Calculated properties

- LiMn3S4F2 [P-3m1], +2% axial strain along [11-20] at fixed cross-section: rVV10 magnetization M 1.19 μ_B/atom
- V2Zn5Fe [C222]: HSE12s (remark: doubtful: the cell isn't fully relaxed) magnetization M 1.02 μ_B/atom
- TlCoCl3 [P6_3/mmc]: LDA+U magnetization M 0.60 μ_B/atom
- Sc2VMoGa2 [P-4m2]: LDA (remark: doubtful) magnetization M 0.00 μ_B/atom
- MnCo2S4 [P-1]: PBEsol (remark: not the ground state) magnetization M 0.01 μ_B/atom
- CaCoMnGe2 [I-4m2], biaxially strained by +1% in the (001) plane: PBEsol magnetization M 0.45 μ_B/atom
- CrSn4 [Im-3m], on the lattice of CrAl4: HISS magnetization M 0.49 μ_B/atom
- SrMn2F6 [P-31m]: LDA+U magnetization M 1.11 μ_B/atom
- MnCo2Sn [Fm-3m], +1.5% uniaxial strain along [110]: LDA magnetization M 1.25 μ_B/atom; vs experimental value: unstrained MnCo2Sn (Fm-3m): saturation moment per atom = 1.27 μB (saturation magnetisation)
- Hf2CrN [P6_3/mmc]: PBEsol (remark: not the ground state) magnetization M 0.46 μ_B/atom
- MoPt3Al2 [P4/mmm], lattice parameters set to MoRu3Al2 values: LDA magnetization M 0.00 μ_B/atom
- SrPbFeBiO6 [F-43m]: r2SCAN (remark: not the ground state; doubtful: the run may have ended in a false, metastable or unconverged electronic or spin state) magnetization M 0.31 μ_B/atom
- RhNi2Co3 [P4/mmm]: r2SCAN magnetization M 1.36 μ_B/atom
- τ-MnAl [P4/mmm], +1% uniaxial strain along [100], other dimensions held: BEEF-vdW magnetization M 1.18 μ_B/atom
- Cu3PtNi2 [P3m1]: HSEsol magnetization M 0.31 μ_B/atom
- CoNiAgCu [Pmm2]: r²SCAN+rVV10 magnetization M 0.63 μ_B/atom